Ga3P2Sb (P3m1); revTPSS; density of states within about 0.2 eV of the Fermi energy 0.026 states/eV per atom
VTaNb2N4 (R-3m); DFT-LDA; density of states within about 0.2 eV of the Fermi energy 0.582 states/eV per atom
B2 TaRu (Pm-3m); MS2; density of states within about 0.2 eV of the Fermi energy 1.507 states/eV per atom; average v_F 3.524 10⁵ m/s
HfSSe (P-6m2), at p = 1 GPa; r2SCAN meta-GGA (remark: doubtful); density of states within about 0.2 eV of the Fermi energy 0.091 states/eV per atom
1T-tantalum diselenide; DFT (PBE); density of states within about 0.2 eV of the Fermi energy 0.551 states/eV per atom
HgZnAl6 (P4/mmm); WC; density of states within about 0.2 eV of the Fermi energy 0.362 states/eV per atom
Li2LaIn (Fm-3m); DFT (PBE); density of states within about 0.2 eV of the Fermi energy 0.301 states/eV per atom; average v_F 3.632 10⁵ m/s; modulus of rigidity (Hill average) 26.65 GPa; modulus of elasticity (Hill average) 65.03 GPa; elastic modulus C11 74.34 GPa; elastic modulus C12 20.92 GPa
Cu3Au-type HfRh3, at p = 10 GPa; DFT (PBEsol); density of states within about 0.2 eV of the Fermi energy 0.804 states/eV per atom; average v_F 4.626 10⁵ m/s; m.p. 2730 K [experiment: HfRh3 (Pm-3m) at ambient pressure: melting point 2278 K (quoted from Okamoto's review of the experimental Hf-Rh phase diagram)]
MoTe2 (molybdenum ditelluride), nanosheet, uniaxially strained by +6% along a shortest lattice vector; DFT (PBE) (remark: doubtful); density of states within about 0.2 eV of the Fermi energy 0.143 states/eV per atom
CoAuGe2 (Pmn21), -4.5% uniaxial strain along [100]; DFT (PBEsol); density of states within about 0.2 eV of the Fermi energy 0.408 states/eV per atom
TaSn2Se6 (P-3m1), +2% biaxial strain in the (0001) plane; PBE+D3(BJ); density of states within about 0.2 eV of the Fermi energy 0.291 states/eV per atom; strain energy 7.816 meV/atom; average in-plane stress (tensile positive) 2.495 GPa
face-centered cubic molybdenum; DFT (PBE) (remark: doubtful); density of states within about 0.2 eV of the Fermi energy 1.290 states/eV per atom